First-principles data

SnPb3S4 in P4/mmm, no. 123, cell parameters taken from Pb3SnSe4; GGA-PBE; calculated smallest direct gap 0.348 eV
2H-gallium(III) arsenide; GGA-PBEsol; mean distance to the nearest neighbour 2.449 Å; lattice constant a 3.991 Å; lattice constant c 6.578 Å; mean distance from the As site to its 4 nearest neighbours 2.452 Å [measured: a = 3.989, c = 6.564 Å (powder)]
Rh3Co in Cmmm, no. 65; GGA-PBEsol; volume 13 Å³ per atom
PbMgO2, atomically thin sheet, under an in-plane biaxial strain of -3%; RPBE; calculated band gap 2.5 eV
NaCsTe in P4/nmm, no. 129; PBE0@PBE; calculated smallest direct gap 3.473 eV
AgW4 in I4/mmm, no. 139; EAM (force field); volume 16 Å³ per atom
GaInPAs in Pmm2, no. 25, biaxial ε_∥ = +1%, (100) plane; GGA-PBE; volume 25 Å³ per atom
ZrBa2Si2O8 in P4bm, no. 100, biaxial ε_∥ = +3%, (001) plane; PET-MAD-S 1.6 (machine-learned potential); energy relative to the unstrained cell 16.01 meV/atom; mean in-plane stress, positive in tension 5.628 GPa
Y4PO4I in C2/m, no. 12; r²SCAN; mean distance from the Y site to its first shell of neighbours 2.218 Å
V2Be2BaO8 in P-3m1, no. 164; PBE+U; calculated gap between filled and empty bands at the mesh's k-points, which can be wider than the band gap (0 if under 0.1 eV) 3.36 eV
Nb4MoC2N3 in R-3m, no. 166, under an applied pressure of 5 GPa; PET-OMat-S (machine-learned potential); volume 11 Å³ per atom
Ni2SeS in P-6m2, +3% uniaxial strain along [1-100]; GGA-PBE; calculated band gap 0.0 eV
ordered PbS0.2Te0.8 in I4/mmm, no. 139, under an applied pressure of 1.5 GPa; HSEsol; calculated smallest direct gap 0.708 eV
Zr3GeO8 in I-42m, -0.8% biaxial strain in the (001) plane; rigid-ion Morse (force field); energy relative to the unstrained cell 2.804 meV/atom; mean in-plane stress, positive in tension -5.151 GPa
Hf2NS in P4/mmm, no. 123; GGA-PBE; volume 15 Å³ per atom
In3Cu3Gd in Pmmn, no. 59; PBE+U; largest spin moment on one atom 6.940 μB
Sn3TiS8, atomically thin sheet, cell parameters taken from ZrSn3S8; rSCAN; ionization potential 7.0 eV
Cr2SbTe in P-6m2, no. 187, biaxial ε_∥ = +1.2%, (0001) plane; LDA; net moment 1.6 μB per atom
NaYF4 (sodium yttrium tetrafluoride) in R-3m, no. 166, +1.5% [0001] uniaxial strain; GW (G0W0 from PBE); calculated smallest direct gap 10.14 eV
Ga2In4Sb3As3 in Cm, no. 8; GGA-PBEsol; mean distance from the Sb site to its 4 nearest neighbours 2.737 Å
TaW2 in Fmmm, -1.2% biaxial strain in the (001) plane; GGA-PBE; lattice constant a 3.177 Å; lattice constant b 4.519 Å; lattice constant c 13.78 Å; density 18.42 g/cm³; mean distance to the nearest neighbour 2.746 Å; shortest distance from W to its first shell of neighbours 2.737 Å
Hf3N2 in R3m, no. 160, biaxial ε_∥ = -0.8%, (10-10) plane; GGA-PBE; lattice constant c 23.63 Å; density 13.52 g/cm³; mean distance to the nearest neighbour 2.239 Å; shortest distance from N to its first shell of neighbours 2.223 Å; longest distance from N to its first shell of neighbours 2.322 Å; strain normal to the (10-10) plane 0.548 %
corundum-type titanium sesquioxide, biaxial ε_∥ = +2%, (10-10) plane; MACE-MPA-0 (machine-learned potential); volume 11 Å³ per atom [measured: unstrained Ti2O3 (R-3c): volume = 10.44 Å³/atom (diffraction)]
CoFe2MnGe2 in P3m1, no. 156; GGA-PBE; net moment 0.7 μB per atom